{"formula": "AlTa3C2 MAX phase", "case": "+1.5% uniaxial strain along [1-100], other dimensions held", "xc": "PET-OMAD-S (machine-learned potential)", "remark": "without LO-TO splitting", "highest optical phonon frequency at Γ [1/cm]": 648}
{"formula": "RbYSeTe", "sg": "R3m", "xc": "DFT-PBEsol", "static dielectric constant ε0": 13.0}
{"formula": "orthorhombic scandium aluminum tantalum oxide (ScAlTa2O8)", "sg": "Cmmm", "xc": "DFT-PBEsol", "remark": "without LO-TO splitting", "highest optical phonon frequency at Γ [1/cm]": 826}
{"formula": "Mg3ZnSe4", "sg": "I-42m", "xc": "HISS", "cell volume per atom [Å^3/atom]": 25.3}
{"formula": "rhombohedral Al4GaN2As3", "sg": "R3m", "xc": "PET-OMat-S (machine-learned potential)", "bulk modulus [GPa]": 85}
{"formula": "rhombohedral Zr2VW intermetallic", "sg": "R-3m", "xc": "PBEsol+SOC", "electronic density of states near the Fermi level (within about 0.4 eV) [states/eV per atom]": 1.378, "largest local spin magnetic moment μ_spin [Bohr magnetons]": 1.806, "magnitude of the largest atomic orbital magnetic moment [Bohr magnetons]": 0.052}
{"formula": "monoclinic Rh3Pt6Zn2Cd intermetallic", "sg": "C2/m", "xc": "BLYP", "cell volume per atom [Å^3/atom]": 16.2}
{"formula": "rhombohedral perovskite AlLaO3", "case": "-4.5% biaxial strain in the (0001) plane, other dimensions held", "xc": "DFT-PBEsol", "energy difference ΔE with respect to the unstrained lattice [meV atom⁻¹]": 73.53, "half-trace of the in-plane stress tensor (compression negative) [GPa]": -27.11}
{"formula": "SnHgZn3S3Te2", "sg": "Cm", "xc": "r²SCANh", "computed band gap Eg [eV]": 1.66}
{"formula": "trigonal Fe3Al2Sn intermetallic", "sg": "P-3m1", "xc": "RPA@PBEsol", "remark": "doubtful: it includes the strain energy of another functional's geometry", "heat of formation [eV per atom]": -0.06}
{"formula": "orthorhombic WAg2 intermetallic", "sg": "Immm", "xc": "EAM (force field)", "frequency of the lowest Γ-point optical mode (negative values denote imaginary frequencies) [1/cm]": 85.88}
{"formula": "tetragonal PoAl2S4", "sg": "I4/m", "xc": "PET-MAD-S 1.6 (machine-learned potential)", "cell volume per atom [Å^3/atom]": 24.6}
{"formula": "NiGaAs", "sg": "F-43m", "xc": "MACE-MPA-0 (machine-learned potential)", "remark": "without LO-TO splitting", "highest optical phonon frequency at Γ [1/cm]": 160}
{"formula": "wurtzite BP", "sg": "P63mc", "case": "+0.5% biaxial strain in the (10-10) plane", "xc": "TM", "cell volume per atom [Å^3/atom]": 11.6, "measured": "unstrained BP (F-43m): volume 11.77 Å³/atom (diffraction)"}
{"formula": "orthorhombic Ga2Al3PAs4", "sg": "Imm2", "xc": "PET-OMat-S (machine-learned potential)", "heat of formation [eV per atom]": -0.44}
{"formula": "orthorhombic lanthanum bismuth selenide (La3Bi2Se)", "sg": "Immm", "xc": "PET-OMAD-S (machine-learned potential)", "bulk modulus [GPa]": 51}